Calculated properties

PBE0@PBE predicts that monoclinic WMoO<sub>6</sub> [Pm] (+2.4% uniaxial strain along [010], other dimensions held) has a calculated electronic band gap of 3.59 eV.

TPSS gives C54-TiSi<sub>2</sub> a density of states within about 0.2 eV of the Fermi energy of 0.365 states/eV per atom.

DFT-PBE gives CdSnSSe [P4/mmm] an a of 4.120 Å, a c-axis lattice parameter of 5.692 Å, a density of 5.880 g cm⁻³, an average distance from each atom to its closest neighbor of 2.846 Å, a d<sub>min</sub>(Sn–first shell) of 2.846 Å and a longest Sn bond length in the first coordination shell of 2.914 Å.

MACE-MPA-0+D3(BJ) (machine-learned potential) gives CdZnSn2O6 [R3] (remark: without LO-TO splitting) a highest Γ-point phonon frequency of 603 cm-1.

DFT-PBEsol predicts that an ultrathin sheet of In<sub>3</sub>GaSe<sub>3</sub>S (+1.2% biaxial strain in its plane) (remark: doubtful) has an ionization potential (IP) of 5.88 eV.

DFT-PBEsol predicts that HfZrSi2O8 [Cm] has an average volume per atom of 11.6 Å3/atom.

PBEsol+D3 gives trigonal Al<sub>6</sub>P<sub>5</sub>As [P3m1] a calculated electronic band gap of 1.15 eV.

LAK predicts that cubic MgAuN [F-43m] has a formation energy per atom of 0.41 eV per atom.

DFT-PBEsol gives cubic Li<sub>3</sub>Ge [Fm-3m] a Fermi velocity averaged over the Fermi surface of 7.685 10⁵ m/s.

DFT-r2SCAN gives hR3-CaSi<sub>2</sub> (+2.4% biaxial strain in the (0001) plane) a lowest zone-center optical phonon frequency (negative if imaginary) of 163.7 cm-1.

DFT-PBEsol gives cubic PrAu2Cd [Fm-3m, #225] (under biaxial strain of +1.5% in the (001) plane) (remark: not the ground state) a magnetization M of 0.58 μB per atom.

r²SCAN+rVV10 gives trigonal AlBNSb [P3m1] (on the lattice of AlBNAs) (remark: doubtful) a Fermi velocity averaged over the Fermi surface of 9.103 10⁵ m/s.

DFT-PBEsol predicts that monoclinic Ni<sub>3</sub>Ag<sub>3</sub>Sn<sub>2</sub> [Pm] (remark: doubtful: it includes the strain energy of another functional's geometry) has a formation energy per atom of 0.01 eV per atom.

GW (G0W0 from PBE) gives h-BN [P6<sub>3</sub>/mmc] (-1.6% uniaxial strain along [11-20]) a calculated electronic band gap of 5.13 eV. Experiment gives unstrained BN (hexagonal, P63/mmc) a band gap of 6.4 eV (approximate).

RPBE gives rock-salt ZrN [Fm-3m] an average volume per atom of 12.2 Å3/atom. In experiments on it, the volume is 11.99 Å³/atom (diffraction).

vdW-DF-C09 predicts that I6Na2Pd [I4/mmm] has an average volume per atom of 34.6 Å3/atom.